Computed values

| formula | symmetry | case | observed | method | computed bandgap energy [eV] |
|---|---|---|---|---|---|
| CH4N2Se | P21212, no. 18 | at 1 GPa | - | r²SCAN+D3(BJ) | 2.76 |
| Pb3SnS4 | Cmmm, no. 65 | at 6 GPa | - | TPSS | 0.00 |
| Ge2SnS3 | P-3m1, no. 164 | - | - | DFT-HSE06 | 0.00 |
| Fe5Co2Pt | R3m, no. 160 | biaxially strained by +4.5% in the (0001) plane | - | DFT-r2SCAN | 0.00 |
| BeP2 | P21/c | -0.5% biaxial strain in the (010) plane | - | DFT-PBEsol | 0.84 |
| Ni3AuSn2Sb | Cm, no. 8 | - | - | DFT-HSE06 | 0.00 |
| chalcopyrite copper indium sulfide | - | uniaxial strain ∥ [100]: +1% | unstrained CuInS2 (I-42d): band gap 1.53 eV (bulk) | DFT-HSE06 | 1.20 |
| ordered Sn0.375Ge0.625Se | Cm, no. 8 | Cm ordering, 75% unlike pairs | - | sX-LDA | 1.03 |
| Mo3Cr2 | P4/mmm, no. 123 | uniaxial strain ∥ [001]: -1.2% | - | DFT-PBEsol | 0.00 |
| MnFe | P6mm, no. 183 | - | - | DFT (LDA) | 0.00 |
| C16H4Cl4N4 | P-1 | at 4 GPa | - | HSE06+D3 | 2.25 |
| Mo3Se2S2Te2 | Cm | - | - | DFT-HSE06 | 1.16 |
| BiPbF7 | P-1, no. 2 | - | - | DFT-HSE06 | 2.68 |
| Rb3FeH6 | Fm-3m | - | - | PBEsol+DMFT | 0.89 |
| Cu2SiSeS2 | Cc, no. 9 | - | - | AM05 | 0.86 |
| CoMn | P-3m1 | - | - | DFT-PBEsol | 0.00 |
| Mg2In2S3Te2 | P-3m1, no. 164 | - | - | r²SCAN+D3(BJ) | 1.51 |
| Y3SbO6 | R-3, no. 148 | - | - | M06-SX | 3.32 |
| rutile SnO2 | P42/mnm | -1.5% biaxial strain in the (100) plane | SnO2 (P42/mnm): band gap 3.6 eV (n-type) | DFT-PBEsol | 1.11 |
| Ni2In-type SrF2 | P63/mmc | at 3 GPa | - | B3LYP | 8.71 |
| Zr3CrIn2C2 | P3m1, no. 156 | - | - | AM05 | 0.00 |
| Rb2SiSb2 | Ibam, no. 72 | - | - | DD-RSH-CAM | 1.42 |
| SrCuO2 | Cmcm | +2% uniaxial strain along [010] | unstrained SrCuO2 (Cmcm): band gap 1.42 eV (single crystal, 300 K, polarized absorption) | PBEsol+DMFT | 3.04 |
| InSb3S3Te3 | Pm, no. 6 | - | - | rev-vdW-DF2 | 0.00 |